crystal & space group & case & method & result & observed \\
\hline
NaIrAl$_2$ & Fm$\bar{3}$m, No. 225 & - & r2SCAN & average volume per atom 15.1 A^3/atom & - \\
As$_8$P$_8$Te$_4$ & P2$_1$/c, No. 14 & - & r2SCAN & magnetic moment per atom 0.00 μB per atom & - \\
Tl$_4$Cu$_2$Fe$_4$O$_9$ & P$\bar{1}$, No. 2 & - & r2SCAN & ρ 6.93 g/cc; signed distance to the hull of all other phases (positive above) 26 meV atom⁻¹; cohesive energy 4.37 eV per atom & - \\
Zn$_2$Hf$_5$O$_{11}$F$_2$ & P1, No. 1 & - & PBEsol, at 300 K with vibrations & mean atomic volume at T = 300 K from the PBEsol functional with lattice vibrations 11.35 A^3/atom & - \\
Co7O12 & R-3 & - & r2SCAN+rVV10 & ρ 6.34 g/cc; signed distance to the hull of all other phases (positive above) 41 meV atom⁻¹; cohesive energy 4.89 eV per atom; electronic density of states at the Fermi level N(E$_F$) 0.05 per eV per atom & - \\
LiBaP & P$\bar{6}$m2, No. 187 & - & HSEsol & calculated smallest direct gap 1.25 eV; ρ 3.96 g/cc; signed distance to the hull of all other phases (positive above) 38 meV atom⁻¹ & - \\
xenotime yttrium phosphate & - & - & GW (G₀W₀@r2SCAN) & calculated band-gap energy 9.25 eV & optical gap 8.55 eV (powder, 7 K, exciton peak in VUV luminescence excitation spectrum) \\
chalcopyrite CuGaTe2 & I-42d & species: O2 & r2SCAN & −ΔE$_{rxn}$ for O$_2$ uptake 5.39 eV per molecule; first-step O$_2$ uptake by mass 3.1 % & - \\
Rb2FeF6 & I4/mmm & - & PBE & formation energy from the elements -2.46 eV per atom & - \\
FeO (iron(II) oxide) & P321, No. 150 & - & r2SCAN+U & ρ 5.88 g/cc & FeO (wüstite, NaCl type, Fm-3m): density 5.7 g/cm³ (iron-deficient Fe1-xO) \\
LiBe$_2$H$_5$ & P2, No. 3 & - & PBE & magnetic moment per atom 0.00 μB per atom & - \\
LiSi$_4$C$_2$N$_3$ & Cmc2$_1$, No. 36 & - & TASK & calculated offset of the lowest direct gap above the band gap from the TASK meta-GGA 0.00 eV & - \\